Simulation summary

Within r2SCAN, Mg2SrSi2 [P-3m1] is found to have a volume of 26.1 Å³ per atom.

Within HSE06, 6H-SiC [P63mc] (started as P63mc (form 2)) is found to have a calculated smallest direct gap of 4.157 eV. Experiment gives SiC (3C, F-43m) a smallest direct gap of 6.0 eV (298 K).

Within LDA (VWN), Cu2Mg [P6/mmm] is found to have a calculated band gap of 0.00 eV. As measured, Cu2Mg (Fd-3m) has a band gap of 0 eV (metallic, no gap).

Al2CuAg [Pmm2] was studied in PBEsol, where its volume equals 14.7 Å³ per atom.

AlBPSb [P3m1] (under uniaxial strain of +2.4% in the [0001] direction) was studied in PBE0, where its calculated smallest direct gap equals 2.837 eV.

B20 PtAl [P213] was studied in PBEsol, where its electron-phonon coupling constant λ equals 0.165 and its electrons' mean free path at 300 K equals 17.66 nm.

YSi2 [R-3m] (in the CaSi2 lattice) was studied in PBEsol, where its density of states within about 0.2 eV of the Fermi level equals 0.441 states/eV per atom, its mean Fermi velocity equals 5.462 10⁵ m/s, its Drude plasma energy (mean over directions) equals 4.169 eV, its Drude plasma energy (along c) equals 3.139 eV, its resistivity times mean free path, ρλ (mean over directions) equals 16.68 10⁻¹⁶ Ω m² and its resistivity times mean free path, ρλ (in the basal plane) equals 14.08 10⁻¹⁶ Ω m².

fcc La [Fm-3m] was studied in WC, where its density of states within about 0.2 eV of the Fermi level equals 1.703 states/eV per atom and its mean Fermi velocity equals 4.671 10⁵ m/s.

Within LDA, ZnHg2Te3 [I-4m2] is found to have a bulk modulus of 50 GPa.

SnGeSi4 [I-4m2] (under biaxial strain of +3% in the (001) plane) was studied in PBEsol, where its lowest optical phonon at the zone centre (negative if imaginary) equals 78.64 cm⁻¹.

WZrSi [P3m1] was studied in r2SCAN, where its calculated band gap equals 0.00 eV.

Within GLLB-SC, BN [F-43m] (under biaxial strain of -1% in the (001) plane) is found to have a hole mass (harmonic mean over directions) of 0.370 m_e.

AlInP2 [P-4m2] (-3.6% [100] uniaxial strain, lateral dimensions fixed) was studied in HSE06@PBE, where its calculated band gap equals 1.96 eV. When Al0.5In0.5P (alloy, F-43m) is measured, the smallest direct gap is 2.69 eV (film, 5 K).

Within PBE0, KO3Br [R3m] is found to have a calculated band gap of 5.77 eV.

Nb2CSn MAX phase was studied in PBE, where its volume equals 16.0 Å³ per atom.

Al4As3P [P-43m] was studied in LDA, where its volume equals 21.8 Å³ per atom.

Within PBEsol, ZrRu3 [Pm-3m] is found to have a bulk modulus of 249 GPa.

YLiS2 [R-3m] was studied in HSE06@PBE, where its calculated band gap equals 2.88 eV.

zinc-blende GaSb was studied in PET-OMAD-S (machine-learned potential), where its shear modulus (Hill average) equals 26.04 GPa, its Young's modulus (Hill average) equals 66.15 GPa, its elastic constant C11 equals 70.71 GPa, its elastic constant C12 equals 36.60 GPa, its elastic constant C44 equals 34.59 GPa and its Poisson's ratio (Hill average) equals 0.270. In experiments on it, the shear modulus is 34.2 GPa (isotropic average of measured elastic constants), the Young's modulus is 76 GPa (sphalerite), the C11 is 88.3 GPa (zincblende, 300 K), the C12 is 40.4 GPa (single crystal, 298 K, adiabatic), the C44 is 43.2 GPa (300 K) and the Poisson's ratio is 0.248 (isotropic average of measured elastic constants).

Within PBEsol, ScGaN2 [R-3m] (in the GaAlN2 lattice) is found to have an elastic constant C33 of 676.1 GPa, an elastic constant C44 of 209.2 GPa, a Poisson's ratio (Hill average) of 0.277, a longitudinal speed of sound in a polycrystal of 10.13 km/s, a transverse speed of sound in a polycrystal of 5.625 km/s and an elastic Debye temperature of 901.9 K.

Within LDA, CuTi [P4/mmm] (in the TiGa lattice) is found to have a calculated band gap of 0.00 eV.

Within PBEsol, wurtzite ZnS [P63mc] is found to have a mean electron mass of 0.17 electron masses. As measured, it has an electron mass of 0.28 m_e (experimental value quoted from Madelung's 1992 compilation).

Within PBEsol, Sn4Ni4Ti3Zr [P-43m] is found to have a density of 7.542 g/cm³, a mean distance to the nearest neighbour of 2.553 Å, a lattice constant a of 5.924 Å, a mean distance from Ti to its 4 nearest neighbours of 2.553 Å and a mean distance from Zr to its 4 nearest neighbours of 2.602 Å.

Ag2BaS2 [I4/mmm] was studied in r2SCAN, where its density equals 6.101 g/cm³, its mean distance to the nearest neighbour equals 2.811 Å, its lattice constant a equals 4.074 Å, its lattice constant c equals 13.68 Å and its mean distance from the Ag site to its 4 nearest neighbours equals 2.680 Å.

Within PBEsol, Cd2SSe [P-4m2] (+1% uniaxial strain along [001]) is found to have a mean transverse strain of -0.417 %.

Cu2CoMo [P4mm] was studied in MACE-MPA-0 (machine-learned potential), where its bulk modulus equals 151 GPa.

TaHf2C2N [P-3m1] was studied in PW91, where its volume equals 11.9 Å³ per atom.

AlGa2NAs2 [I-4m2] was studied in PET-OMAD-S+D3(BJ) (machine-learned potential), where its shear modulus (Hill average) equals 42.54 GPa, its Young's modulus (Hill average) equals 111.0 GPa, its elastic constant C11 equals 158.4 GPa, its elastic constant C12 equals 49.19 GPa, its elastic constant C13 equals 77.56 GPa and its elastic constant C33 equals 127.4 GPa.

Within LDA, NiYBC [P4/nmm] is found to have a volume of 11.5 Å³ per atom.

SnCd3S4 [P4/mmm] was studied in PET-OMAD-S (machine-learned potential), where its shear modulus (Hill average) equals 31.38 GPa, its Young's modulus (Hill average) equals 82.18 GPa, its elastic constant C11 equals 108.4 GPa, its elastic constant C12 equals 60.21 GPa, its elastic constant C13 equals 43.44 GPa and its elastic constant C33 equals 135.7 GPa.

Within PET-OMat-S (machine-learned potential), RbICl2 [R-3m] is found to have a shear modulus (Hill average) of 1.56 GPa, a Young's modulus (Hill average) of 4.44 GPa, an elastic constant C11 of 11.48 GPa, an elastic constant C12 of 10.46 GPa, an elastic constant C13 of 7.47 GPa and an elastic constant C33 of 10.73 GPa.

Within PBEsol, Cs2AgInCl6 double perovskite [Fm-3m] (remark: without LO-TO splitting) is found to have a top optical phonon of 276 cm⁻¹. When Cs2AgInCl6 (Fm-3m) is measured, the highest zone-centre phonon is 298 cm⁻¹ (powder, Raman spectroscopy).